formula	symmetry	case	experiment	theory	remark	result
NaO<sub>2</sub>Ti	R3m	V<sub>O</sub>[0] defect (3-fold site), pure-element reservoirs, 28-atom supercell	-	r2SCAN	-	formation energy 6.2 eV
Hf<sub>2</sub>S<sub>3</sub>SeSn<sub>2</sub>Te<sub>4</sub>	Pm	-	-	r2SCAN+D3(BJ)	-	volume 28 Å³/atom
rocksalt nickel monoxide (001) surface	-	8.2-Å-thick slab	-	PBEsol	doubtful	density of states within about 0.2 eV of the Fermi level 1.026 states/eV per atom
GeO<sub>4</sub>Si (010) surface	P2<sub>1</sub>/c	4.4-Å-thick slab	-	PBEsol	-	ionization energy 8.7 eV
SnGe7	Pmm2	-	-	HSE06	doubtful: the step to a band edge, which was taken from another method's bands, may not hold here	theoretical gap between filled and empty levels 0.000 eV
PdPtSi<sub>2</sub> (100) surface	Pmn2<sub>1</sub>	5.3-Å-thick slab	-	PBEsol	-	density of states within about 0.2 eV of the Fermi level 0.416 states/eV per atom
Na<sub>4</sub>O<sub>8</sub>SSe	F222	-	-	MACE-MPA-0 (machine-learned potential)	-	shear modulus (Hill average) 20.18 GPa; Young's modulus (Hill average) 51.52 GPa; highest zone-centre vibration of the computed cell 1017 cm⁻¹; energy of mixing from Na2SO4 and Na2SeO4 in the Fddd structure 6.321 meV/atom; Poisson's ratio (Hill average) 0.276; longitudinal speed of sound in a polycrystal 4.832 km/s
Cd<sub>2</sub>MgPr	Fm-3m	-	-	MACE-MPA-0 (machine-learned potential)	-	formation energy -0.3 eV/atom
zincblende gallium(III) phosphide	F-43m	-	longitudinal speed of sound = 6.32 km/s (298 K), transverse speed of sound = 3.75 km/s, Debye temperature = 445 K (cubic, 300 K)	PBEsol+D3	-	longitudinal speed of sound in a polycrystal 5.984 km/s; transverse speed of sound in a polycrystal 3.463 km/s; elastic Debye temperature 420.8 K
wurtzite aluminium nitride (10-10) surface	-	8.1-Å-thick slab	bulk AlN (adamantine, P63mc): band gap = 6.2 eV (300 K)	HSE06@PBE	-	theoretical band gap 3.8 eV
Cd<sub>3</sub>S<sub>4</sub>Zn	P-43m	-	-	r2SCAN	-	highest zone-centre vibration of the computed cell 300.5 cm⁻¹
rhombohedral Sb2Se3	R-3m	sheet, 3 layers	Sb2Se3 (orthorhombic, Pbnm setting, Pnma): ionisation energy = 5.13 eV ((100) face, XPS valence band edge and secondary electron cut-off)	HSE06	-	ionization energy 5.4 eV
Al<sub>2</sub>SSe	R3m	atomically thin sheet, 2 ML	-	r2SCAN+D4	-	electron affinity 4.0 eV
BiSbSnTe<sub>4</sub>	R3m	-	-	rev-vdW-DF2	doubtful: the gap is so narrow that the bands may be inverted	mean electron effective mass 0.11 m_e
PbSnSeTe	R3m	neutral Sn vacancy, 28-atom cell	-	PBE	-	theoretical widest gap near the Fermi level 0.487 eV; theoretical gap between filled and empty levels 0.000 eV
CuNi (100) surface	C2/m	9.9-Å-thick slab	-	PBEsol	-	density of states within about 0.2 eV of the Fermi level 1.048 states/eV per atom; spin polarisation near the Fermi level -59.10 %; largest spin moment on one atom 0.518 μB
NaCl-type barium sulphide	-	-	band gap = 4.0 eV	optB88-vdW	-	theoretical band gap 2.3 eV
K3TaNb2O9	Cmmm	-	-	MACE-MPA-0 (machine-learned potential)	-	formation energy -2.7 eV/atom
2H-molybdenum(IV) sulfide	-	S<sub>Mo</sub>[0] defect, 24-atom supercell at +1% (0001) epitaxial strain	-	PBE0	doubtful	theoretical widest gap near the Fermi level 1.150 eV
Si<sub>8</sub>TaTi<sub>3</sub>	Cm	V<sub>Si</sub>[0] defect (site 1 of 6), pure-element reservoirs, 24-atom supercell	-	r2SCAN	-	formation energy 0.1 eV
antifluorite dimagnesium stannide (110) surface	Fm-3m	7.1-Å-thick slab	-	PBE+D3(BJ)	-	work function 4.1 eV
HfZr2SnS8	Cm	sheet, 2 layers	-	PBE+D3(BJ)	doubtful: differences from other cells or methods may come from unequal k-meshes, smearings or other settings	mean electron effective mass 0.39 m_e
LiNbO3-type magnesium metasilicate (11-20) surface	-	4.9-Å-thick slab	-	PBEsol	doubtful: it includes the strain energy of another functional's geometry	surface energy 1.4 J/m2
cubic sodium tetrathiophosphate (001) surface	-	13.8-Å-thick slab	-	PBE+D3(BJ)	-	electron affinity 3.3 eV
Ge3Si3N8	R-3m	-	-	PBE	-	formation energy -0.3 eV/atom
FeSe (ferrous selenide)	P4/nmm	atomically thin sheet, 1 layer thick	-	LDA	doubtful: it includes the strain energy of another functional's geometry	formation energy -0.3 eV/atom
CoIrNi<sub>2</sub>Si<sub>4</sub>Ti<sub>4</sub>	Pm	-	-	revPBE	doubtful: it includes the strain energy of another functional's geometry	formation energy -0.8 eV/atom
Al (aluminium)	Fm-3m	(001) surface, 10.0-Å-thick slab	-	r2SCAN	-	mean distance to the nearest neighbour 2.819 Å; distance between the film's outermost nuclei 8.017 Å; shortest distance between two atoms 2.815 Å
FeSi-type RuSi	P213	-	band gap = 0.31 eV (activated resistivity)	HSE06	doubtful: the step to a band edge, which was taken from another method's bands, may not hold here	theoretical smallest direct gap 0.745 eV
C<sub>4</sub>SiTa<sub>3</sub>	P-43m	-	-	r2SCAN+rVV10	-	density of states within about 0.4 eV of the Fermi level 0.494 states/eV per atom
BC8 germanium (110) surface	-	7.3 Å layer with hydrogen surface passivation	-	PBEsol+D3(BJ)	-	electron affinity 3.8 eV
SSeSn<sub>2</sub>	Pmn2<sub>1</sub>	Al<sub>Sn</sub> defect (next to 3 Se), with 6.25% aluminum	-	rVV10	-	lattice constant a 4.108 Å; lattice constant b 11.91 Å; lattice constant c 4.410 Å; mean distance from the doped site to its 3 nearest neighbours 2.533 Å; change in volume per atom -1.789 %